Simulation summary

Within MACE-MPA-0 (machine-learned potential), tetragonal Ge$_2$ZrTiO$_6$ in I4mm is found to have a formation energy from the elements of -2.33 eV/atom.

orthorhombic Fe$_3$Co$_2$Ni in Cmmm (-1.5% strain along [010], no Poisson relaxation) was studied in EAM (force field) (remark: doubtful: it relaxed to a cell whose proportions differ from the given one's by over 8%), where its strain energy equals 2.430 meV atom⁻¹ and its uniaxial stress (tension positive) equals -4.617 GPa.

Within Tersoff (force field), Ge3Si2 in R3m (+1.5% biaxial strain in the (100) plane) is found to have a volume per atom of 22.0 Å³ per atom.

orthorhombic CdZnSSe in Pmm2 (+1.6% strain along [001], no Poisson relaxation) was studied in WC, where its theoretical bandgap equals 0.66 eV. As measured, Cd0.5Zn0.5S0.5Se0.5 (wurtzite, P63mc) has a band gap of 2.43 eV (film, 300 K, optical transmission).

Fe3CoNi8 in P2/m was studied in DFT-PBE, where its lattice parameter along the a axis equals 5.026 Å, its unit-cell parameter b equals 3.525 Å, its cell parameter along the c axis equals 7.906 Å, its volumetric mass density equals 8.664 g/cm³, its average nearest-neighbor distance ⟨d$_{NN}$⟩ equals 2.490 Å and its lattice angle β of the conventional cell equals 107.8 deg.

Within PBE+U, tetragonal Ba$_3$Ni$_2$O$_5$F$_2$ in I4/mmm is found to have a largest local spin magnetic moment μ$_{spin}$ of 1.560 Bohr magnetons.

An atomically thin sheet of magnesium iodide was studied in DFT (LDA), where its in-plane ⟨Y$_{2D}$⟩ equals 29.51 N/m.

Within PBE+D3, In5GaSe5S in P3m1 (remark: doubtful: the gap is so narrow that the bands may be inverted) is found to have an electron effective mass m* of 0.07 m₀.

monoclinic GeMoS$_3$ in P2$_1$/m was studied in DFT (LDA), where its theoretical bandgap equals 0.00 eV.

orthorhombic NbMo in Cmmm was studied in DFT-PBE, where its volume per atom equals 16.8 Å³ per atom.

fluorite-type barium chloride ([001] axis strained uniaxially by +0.5%) was studied in PBE+D3(BJ), where its volume per atom equals 32.6 Å³ per atom. When unstrained BaCl2 (Fm-3m) is measured, the volume is 32.95 Å³/atom (diffraction).

Within MACE-MPA-0 (machine-learned potential), In3P2Sb in I-4m2 is found to have a compression modulus of 56 GPa.

rhombohedral Rb$_3$AgO$_2$ in R-3c was studied in SevenNet-0 (machine-learned potential), where its frequency of the lowest Γ-point optical mode (negative values denote imaginary frequencies) equals 38.16 cm^-1.

Within DFT-PBEsol, TiVGe2 in Pmmm is found to have a longest Ge–X distance (X = first-shell neighbor) of 2.929 Å.

tetragonal Sc$_2$Se$_2$Te in I-4m2 was studied in SevenNet-0 (machine-learned potential), where its volume per atom equals 29.2 Å³ per atom.

Within HSE06@PBE, CdI2-type magnesium bromide is found to have a theoretical bandgap of 5.55 eV. Experiment gives MgBr2 (P-3m1) a band gap of 8.2 eV.

trigonal titanium disulfide in P-3m1 was studied in DFT-r2SCAN, where its electronic density of states near the Fermi level (within about 0.2 eV) equals 0.110 states/eV per atom.

Within DFT (LDA), SnSiO4 in Cmmm (+2.4% biaxial strain in the (001) plane, other dimensions held) (remark: without LO-TO splitting) is found to have a highest-frequency Γ mode without LO–TO splitting of 783 cm^-1.

Within DFT (LDA), tetragonal ordered Sn$_{0.125}$Si$_{0.875}$ in I-42m is found to have a θ$_D$ from elastic constants of 503.4 K.

Within DFT-PBE, 4H-silicon carbide (-1.5% isotropic strain within the (0001) plane) is found to have a volume per atom of 10.2 Å³ per atom. Experiment gives unstrained SiC (24-layer polytype, R3m) a volume of 10.37 Å³/atom (diffraction).

Within CHGNet 0.3.0 (machine-learned potential), rhombohedral CsLaNF in R3m ([11-20] axis strained uniaxially by -3%) is found to have a volume per atom of 22.8 Å³ per atom.

Within DFT-PBEsol, monoclinic ordered Hf$_{0.5}$Zr$_{0.5}$O$_2$ in P2$_1$/m ([100] axis strained uniaxially by +1%) is found to have an electron effective mass m* of 0.85 m₀.

Within DFT-PBEsol, hexagonal YAg$_2$ in P6/mmm (same cell size and shape as YGa$_2$) is found to have an average nearest-neighbor distance ⟨d$_{NN}$⟩ of 2.648 Å and an average distance from the Ag site to its 3 nearest neighbors of 2.402 Å.

orthorhombic ordered Si$_{0.5}$Ge$_{0.5}$C$_7$ in Imm2 (+1.5% isotropic strain within the (100) plane) was studied in DFT-PBE, where its longest Si–X distance (X = first-shell neighbor) equals 1.824 Å and its out-of-plane strain ε$_⊥$ for the (100) orientation equals -0.391 %.